Calculated properties

TiAgIn2 (space group #156) by r2SCAN → computed E_gap 0.00 eV
silver bismuth sulfide (AgBiS2) (space group #166) by PBEsol → computed E_gap 0.34 eV [measured: AgBiS2 (alloy, Fm-3m): band gap 0.98 eV (295 K, UV-Vis-NIR absorption)]
anatase titanium dioxide, (110) in-plane biaxial strain of +1.5% by PBEsol → computed E_gap 2.11 eV [measured: unstrained TiO2 (I41/amd): band gap 3.4 eV]
cubic boron arsenide (space group #216) by HSE06@PBE → computed E_gap 1.82 eV [measured: band gap 1.82 eV (zincblende)]
rock-salt CaTe (space group Fm-3m), at 6 GPa by LDA → computed E_gap 0.89 eV [measured: CaTe (Fm-3m) at ambient pressure: optical gap 4.1 eV]
KTaO3 (space group Pm-3m) by HSE06@PBE → computed E_gap 3.95 eV [measured: band gap 3.4 eV]
antifluorite rubidium selenide (space group #225), (001) in-plane biaxial strain of +1.2% by GW (G0W0 from PBE) → computed E_gap 3.26 eV
indium(I) chloride (InCl) (space group #225) by GW (G0W0 from LDA) → computed E_gap 2.60 eV